CsYNi4As4 [C2/m] | MACE-MPA-0 (machine-learned potential) (remark: without LO-TO splitting) | top optical phonon 290 cm⁻¹
Y2Pt2PSb [R3m] | MACE-MPA-0 (machine-learned potential) (remark: without LO-TO splitting) | top optical phonon 218 cm⁻¹
Y2BiP3 [#187] | PET-MAD-S 1.6 (machine-learned potential) (remark: without LO-TO splitting) | top optical phonon 296 cm⁻¹
ZnO [F-43m], +2% biaxial strain in the (111) plane | Tersoff (force field) (remark: without LO-TO splitting) | top optical phonon 642 cm⁻¹ [observed: unstrained ZnO (P63mc): highest zone-centre phonon = 551.7 cm⁻¹ (single crystal, 10 K, inelastic neutron scattering)]
2H-Si0.5Ge0.5 | PET-MAD-S 1.6 (machine-learned potential) (remark: without LO-TO splitting) | top optical phonon 414 cm⁻¹ [observed: Si0.5Ge0.5 (diamond-type random alloy, Fd-3m): highest zone-centre phonon = 490 cm⁻¹ (film, 300 K, Raman scattering)]
ordered K0.5Na0.5F [#166], shear strain of +2.25% between the [11-20] and [0001] directions | DFT (PBEsol) (remark: without LO-TO splitting) | top optical phonon 284 cm⁻¹
ordered Mg0.5Cd0.5 [#221] | DFT (r2SCAN) (remark: without LO-TO splitting) | top optical phonon 186 cm⁻¹
BiPO5 [#9] | DFT (PBE) (remark: without LO-TO splitting) | top optical phonon 1167 cm⁻¹
elemental silicon-I | BLYP (remark: without LO-TO splitting) | top optical phonon 488 cm⁻¹ [observed: highest zone-centre phonon = 520 cm⁻¹ (Raman scattering)]
silver thioaluminate [#156], ε_[1-100] = +2%, uniaxial | DFT (r2SCAN) (remark: without LO-TO splitting) | top optical phonon 439 cm⁻¹
Cd3Zn3S5Te [#156] | Stillinger-Weber (force field) (remark: without LO-TO splitting) | top optical phonon 443 cm⁻¹
wurtzite indium monoantimonide [#186], under biaxial strain of -0.5% in the (0001) plane | DFT (PBEsol) (remark: without LO-TO splitting) | top optical phonon 177 cm⁻¹ [observed: unstrained InSb (zinc blende, F-43m): highest zone-centre phonon = 180 cm⁻¹ (Raman spectroscopy)]
ordered Ge0.625Si0.375 [#156], ε_[1-100] = +3.6%, uniaxial | DFT (PBEsol) (remark: without LO-TO splitting) | top optical phonon 460 cm⁻¹
NiCuAl2 [#123] | SevenNet-0 (machine-learned potential) (remark: doubtful: it relaxed to a cell whose proportions differ from the given one's by over 8%; without LO-TO splitting) | top optical phonon 303 cm⁻¹
Ta4CN [#157] | PET-MAD-S 1.6 (machine-learned potential) (remark: without LO-TO splitting) | top optical phonon 688 cm⁻¹
pyrite-type CdSe2 [#205] | DFT (PBEsol) (remark: without LO-TO splitting) | top optical phonon 264 cm⁻¹